First-principles data

Task: estimate the DFT (PBEsol) result for InAlPAs in Pmm2, No. 25 (+1.5% [001] uniaxial strain).
Answer: lowest zone-centre optic mode frequency (negative when imaginary) 76.55 cm-1

Task: estimate the rMS-RPBEl result for Sc3Pt in Cmcm (remark: doubtful: it includes the strain energy of another functional's geometry).
Answer: formation enthalpy -0.69 eV atom⁻¹

Q: What does DFT (r2SCAN) give for Hf₂Ta₃N₄ in P-3m1, No. 164?
A: The calculated density is 14.77 g cm⁻³, the mean nearest-neighbour distance is 2.207 angstrom, the a is 3.121 angstrom, the unit-cell parameter c is 12.74 angstrom and the average distance from the Ta site to its first coordination shell is 2.217 angstrom.

Task: estimate the DFT (r2SCAN) result for Ga2B2N3As in R3m.
Answer: calculated density 5.383 g cm⁻³, mean nearest-neighbour distance 1.731 angstrom, a 3.120 angstrom, unit-cell parameter c 30.51 angstrom and average of the 3 shortest interatomic distances from the As site 1.979 angstrom

In experiments on NpAl3 (Pm-3m), the ordered moment is 1.3 μB (polycrystal, for Np, neutron diffraction and 237Np Mössbauer spectroscopy).
Task: estimate the DFT (LDA) result for NpAl₃ in Pm-3m, No. 221 (remark: not the ground state).
Answer: density of states within about 0.2 eV of the Fermi energy 1.853 states/eV per atom, ⟨v_F⟩ 1.179 10⁵ m/s, spin polarization P close to the Fermi level 76.13 % and maximum atom-resolved spin moment 3.303 μB

Q: What does r2SCAN+D3(BJ) give for RuBi4Cl2 in I4/m?
A: The calculated electronic band gap is 0.69 eV.

Task: estimate the DFT (r2SCAN) result for LuSeO₃F in P-1, No. 2 (biaxial ε_∥ = -1%, (001) plane) (remark: doubtful).
Answer: average electron effective mass 1.88 m₀

Q: What does PET-OMAD-S (machine-learned potential) give for HfScCu₂Si₂ in P2₁/m, No. 11 (biaxial ε_∥ = +1.2%, (100) plane)?
A: The average volume per atom is 15.2 Å3/atom.

Q: What does DFT (PBEsol) give for Ruddlesden-Popper Ba₄Zr₃S₁₀ in I4/mmm, No. 139 (-1.5% [110] uniaxial strain)?
A: The average volume per atom is 25.4 Å3/atom.

Task: estimate the DFT (r2SCAN) result for Sc₂FeGa₄Sn₂ in I4/mmm, No. 139 (remark: doubtful).
Answer: density of states within about 0.2 eV of the Fermi energy 0.239 states/eV per atom

Task: estimate the mBEEF result for Tl₂PbBr₄ in C2/m, No. 12 (-3.6% [100] uniaxial strain).
Answer: average volume per atom 37.8 Å3/atom

Task: estimate the DFT (PBEsol) result for Mn₅Au₃ in P4/mmm, No. 123 (remark: not the ground state; without LO-TO splitting).
Answer: highest phonon wavenumber at q = 0 (without LO–TO splitting) 270 cm-1

Task: estimate the DFT (LDA) result for RuIr₃O₈ in Immm, No. 71.
Answer: density of states within about 0.4 eV of the Fermi energy 0.482 states/eV per atom

Q: What does hybrid DFT (HSE06) give for Cd₂Zn₂SeTe₃ in P3m1, No. 156?
A: The calculated smallest direct gap is 1.051 eV.

Q: What does DFT (r2SCAN) give for W2Nb2C3 in C2/m (on the lattice of Ta2Nb2C3)?
A: The density of states within about 0.2 eV of the Fermi energy is 0.405 states/eV per atom.

Task: estimate the vdW-DF-C09 result for Na2PdS2 in Cmc21.
Answer: formation enthalpy -1.05 eV atom⁻¹

Q: What does hybrid DFT (HSE06) give for Pb2ZnSnS4 in R-3m (on the lattice of Pb2CdSnS4)?
A: The calculated electronic band gap is 0.66 eV.

Q: What does DFT (PBEsol) give for Cu₈Ag₃ in C2/m, No. 12?
A: The average volume per atom is 12.9 Å3/atom.

Task: estimate the rev-vdW-DF2 result for GaAl₃N₃Sb in P3m1, No. 156.
Answer: formation enthalpy -1.02 eV atom⁻¹

Experiment gives unstrained ZrO2 (Pca21) a volume of 11.28 Å³/atom (diffraction).
Task: estimate the DFT (PBEsol) result for ZrO2 in Pca21 (-3% biaxial strain in the (010) plane).
Answer: average volume per atom 10.8 Å3/atom

Measurements on unstrained BN (cubic, F-43m) find an electronic permittivity of 4.5 (300 K). Measurements on unstrained BN (hexagonal layered (hBN), P63/mmc) find a size of the birefringence of 0.9 (single crystal, at 250 nm, optically negative, imaging spectroscopic ellipsometry). Measurements on unstrained BN (zincblende, F-43m) find a refractive index of 2.117 (nominally at 540-590 nm).
Task: estimate the DFT (LDA) result for cubic boron nitride (biaxial ε_∥ = +2%, (111) plane).
Answer: lowest zone-centre optic mode frequency (negative when imaginary) 998.8 cm-1, ⟨ε_∞⟩ 4.603, zero-frequency electronic refractive index (directional average) 2.145 and extraordinary minus ordinary refractive index -0.031

Experiment gives WAlO4 (C2/m) a density of 7.69 g/cm³ (single crystal).
Q: What does DFT (r2SCAN) give for WAlO₄ in Imm2, No. 44?
A: The calculated density is 7.529 g cm⁻³, the mean nearest-neighbour distance is 1.886 angstrom, the a is 6.371 angstrom, the lattice constant b is 6.562 angstrom and the unit-cell parameter c is 11.60 angstrom.

Q: What does SevenNet-0 (machine-learned potential) give for PtAgO₂ in P2/m, No. 10?
A: The bulk modulus K is 106 GPa.

Task: estimate the DFT (r2SCAN) result for NaLiV2Se3S in C2/m (+3% biaxial strain in the (001) plane, other dimensions held).
Answer: ΔE vs. the undeformed cell 15.30 meV atom⁻¹ and half-trace of the in-plane stress tensor (compression negative) 4.372 GPa